Calculated properties

Crystal, Space group, System, Method, Remark, Result, measured
nevskite (BiSe), P-3m1, "Sb substituting for Bi (site 2 of 3), 16.7% Sb", DFT-LDA, -, computed electronic gap between occupied and empty levels 0.000 eV, -
wurtzite AlP(101̄0) surface, -, 10.0 Å film, r2SCAN+D4, -, E_vac − E_CBM 3.74 eV, -
B1 C1 La1, #107, -, DFT (PBEsol), -, mean atomic volume 18.0 Å³ per atom, -
H4 Li2 Pt1, #139, "neutral vacancy on the Pt sublattice, 28-atom cell, from the pure elements", LAK, doubtful: it includes the strain energy of another functional's geometry, defect formation energy 3.15 eV, -
Mo2 Nb1(010) surface, #69, 9.0 Å film, SevenNet-0 (machine-learned potential), -, surface energy γ 2.30 J/m2, -
Mn1 O8 Ti3, #186, -, DFT (PBE), -, a-axis lattice constant 5.934 angstrom; length of lattice vector c 8.832 angstrom, -
ScAl2BiO6, R3, -, SCAN, -, me* 0.59 m_0, -
Na6 Sn2 Zn1(010) surface, #12, 8.2 Å film, PBE+D3(BJ), doubtful: it includes the strain energy of another functional's geometry, surface energy γ 0.53 J/m2, -
wurtzite ZnSe, P63mc, "(10-10) surface, 6.9 Å film", HSE06@PBE, -, computed energy gap 2.86 eV, "bulk ZnSe (wurtzite, P63mc): band gap 2.8 eV (0 K, direct)"
Ag1 As2 Co1 Sr1, #129, -, PET-OMat-S (machine-learned potential), -, bulk modulus K 79 GPa, -
Os1 Pt4(101̄1) surface, #166, 7.1 Å film, DFT (PBEsol), -, mean nearest-neighbour (NN) spacing 2.628 angstrom; slab thickness between the outermost nuclei 6.883 angstrom; shortest interatomic distance 2.596 angstrom, -
CdCl2, R-3m, "sheet, 2 layers", HSE06@PBE, -, computed energy gap 5.02 eV, "bulk CdCl2 (R-3m): band gap 6.4 eV (single crystal, near-normal-incidence reflectance)"
Br1 K1 O3(112̄0) surface, #160, 6.0 Å film, PBE+D3(BJ), -, E_vac − E_CBM 2.20 eV, -
Br1 Hf1 N1, -, "neutral vacancy on the Br sublattice in a sheet, 24-atom cell", DFT (PBEsol), "doubtful: the moment doesn't fit the electron count, so bands are partly filled on this k-mesh", total spin magnetic moment of the cell 0.784 μ_B; maximum local spin moment 0.123 μ_B, -
Ba3GaN3, P63/m, "(0001) surface, 14.2 Å film", vdW-DF-C09, -, "computed direct gap Eg,dir 0.658 eV", -
O4 Ru1 Ti1(100) surface, #113, 7.0 Å film, r2SCAN+SOC, -, work function 6.60 eV, -